Calculated properties

When ZrMoN (space group P4/nmm, #129) is calculated with HSE06, the atomic volume is 13 Å^3/atom.
We ran MACE-MPA-0 (machine-learned potential) on cubic inverse perovskite Ca₃GeO (remark: without LO-TO splitting) and found that its ω_max(Γ) is 317 cm^-1.
We ran PET-OMat-S (machine-learned potential) on La₃LuO₆ (space group P3m1, #156) (+3.6% uniaxial strain along [0001]) and found that its atomic volume is 16 Å^3/atom.
When NaCl-type beryllium sulfide is calculated with PET-OMat-S (machine-learned potential), the atomic volume is 12 Å^3/atom.
We ran HSE06 on ZrZnGe2 (space group P4/nmm) and found that its calculated band gap E_g is 0.0 eV.
We ran GFN1-xTB (tight binding) on 2H-tungsten disulfide (-0.75% biaxial strain in the (0001) plane) (remark: doubtful: it relaxed to a cell whose proportions differ from the given one's by over 8%) and found that its atomic volume is 17 Å^3/atom. Experiment gives unstrained WS2 (P63/mmc) a volume of 17.68 Å³/atom (diffraction).
When InP (indium phosphide) (space group P4₂/mnm, #136) is calculated with PBEsol, the lowest optical-branch frequency at the BZ center (negative for an imaginary mode) is 18.88 cm^-1, the directionally averaged lattice thermal conductivity κ_L at 300 K is 22.43 W m-1 K-1, the phonon thermal conductivity perpendicular to the c-axis at 300 K is 20.13 W m-1 K-1, the c-axis lattice thermal conductivity at 300 K is 27.02 W m-1 K-1 and the average κ_L at 300 K (isotopically pure) is 22.51 W m-1 K-1. In experiments on InP (F-43m), the thermal conductivity is 0.68 W/(cm K) (300 K, n-type). In experiments on InP (cubic, F-43m), the thermal conductivity is 68 W/(m K) (300 K). In experiments on InP (zincblende, F-43m), the thermal conductivity is 68 W/(m K) (298 K).
When Ag₄ZnCuAl₂ (space group Cmmm, #65) is calculated with LDA (remark: doubtful: it includes the strain energy of another functional's geometry), the ΔE_f is -0.1 eV/atom.
When ordered Ge₀.₇₅Si₀.₂₅ (space group R3̄m, #166) is calculated with r2SCAN (remark: without LO-TO splitting), the ω_max(Γ) is 470 cm^-1.
We ran DSH on Ba2GeSe4 (space group Ama2) and found that its calculated band gap E_g is 3.5 eV.
When CsRbK2OI2 (space group I4mm) is calculated with N12, the bulk elastic modulus is 10 GPa.
We ran mBEEF on MoV₂N (space group C2/m, #12) (remark: doubtful: it includes the strain energy of another functional's geometry) and found that its ΔE_f is -0.6 eV/atom.